Calculated properties

In experiments on unstrained TiSrO3 (Pm-3m), the band gap is 3.2 eV (powder, photoelectrochemical photocurrent spectrum). We ran PW91 on cubic TiSrO₃ [Pm3̄m, No. 221] (+1.6% uniaxial strain along [111]) and found that its calculated energy band gap is 1.8 eV.
When GeSi₂ [Cm, No. 8] (-0.75% biaxial strain in the (001) plane) is calculated with HSE06@PBE, the calculated energy band gap is 0.9 eV.
We ran HSEsol on Al₂CO [P6̄m2, No. 187] and found that its calculated energy band gap is 2.8 eV.
When delta′-Ti₂N [I4₁/amd, No. 141] (-0.5% biaxial strain in the (100) plane) is calculated with PBEsol, the calculated energy band gap is 0.0 eV.
We ran r2SCAN on TiZrSr₂O₆ [Pmm2, No. 25] (on the lattice of Ba2ZrTiO6) and found that its calculated energy band gap is 2.9 eV.
We ran PBEsol on Nb₂FeNaO₆ [P4/mmm, No. 123] (at 10 GPa) and found that its calculated energy band gap is 0.0 eV.
Experimentally, In0.5Ga0.5N (alloy, wurtzite, P63mc) has a band gap of 1.75 eV (film, 295 K, optical absorption). When GaInN₂ [P4̄m2, No. 115] is calculated with HSE06@PBE, the calculated energy band gap is 1.1 eV.
When ZrPtP2Cl2 [Pm] (+1% uniaxial strain along [100]) is calculated with LDA (remark: doubtful: the gap is so narrow that the bands may be crossed or inverted), the calculated energy band gap is 0.1 eV.
We ran mBJ on ZnMgGe₂O₆ [R3, No. 146] and found that its calculated energy band gap is 4.8 eV.
When Mo4SSe7 [Pm] is calculated with PBE0, the calculated energy band gap is 2.0 eV.
We ran r2SCAN on AlGaN₂ [P3m1, No. 156] (P3m1 order with 17% unlike pairs) and found that its calculated energy band gap is 3.0 eV.
We ran LDA on Cd₂SrAs₂ [P3̄m1, No. 164] (on the lattice of CaCd2As2) (remark: doubtful: the gap is so narrow that the bands may be crossed or inverted) and found that its calculated energy band gap is 0.1 eV.
We ran PBEsol+D3 on AlInSb₂ [R3m, No. 160] (+4.5% shear strain between [1-100] and [0001]) and found that its calculated energy band gap is 0.5 eV.
In experiments on HfO2 (phase not stated), the band gap is 5.5 eV (approximate). We ran LDA on rutile HfO₂ and found that its calculated energy band gap is 3.8 eV.
When MnP-type FeP [Pnma, No. 62] (+1.5% shear strain between [100] and [001]) is calculated with PBEsol, the calculated energy band gap is 0.0 eV.
In experiments on unstrained TiZrO4 (alloy, Pbcn), the band gap is 3.65 eV (diffuse reflectance at room temperature). We ran vdW-DF-C09 on TiZrO₄ [Cmmm, No. 65] (-1% biaxial strain in the (001) plane) and found that its calculated energy band gap is 2.1 eV.
We ran PBEsol on GeSiO₄ [F4̄3m, No. 216] and found that its calculated energy band gap is 4.3 eV.
We ran mBJ on RbAs [P2₁2₁2₁, No. 19] (at 3 GPa) and found that its calculated energy band gap is 1.5 eV.
As measured, unstrained VOCl (Pmmn) has a band gap of 2.1 eV. When VOCl [Pmmn, No. 59] (+1.5% biaxial strain in the (001) plane) is calculated with HSE06+D3(BJ), the calculated energy band gap is 2.5 eV.
We ran PBEsol on AlInO₃ [Cm, No. 8] and found that its calculated energy band gap is 2.0 eV.
When Mg₄HgTe₅ [I4̄, No. 82] is calculated with PBEsol, the calculated energy band gap is 1.7 eV.
We ran r2SCAN on Hf₄PbSrBa₂O₁₂ [I4/mmm, No. 139] (-0.8% uniaxial strain along [100]) and found that its calculated energy band gap is 4.3 eV.
Measurements on HfPbO3 (perovskite, Pbam) find a band gap of 3.4 eV (optical measurement). When cubic perovskite HfPbO₃ is calculated with r²SCAN+rVV10, the calculated energy band gap is 2.9 eV.
As measured, AlSb (F-43m) has a band gap of 1.63 eV (300 K). We ran LDA on wurtzite AlSb and found that its calculated energy band gap is 1.0 eV.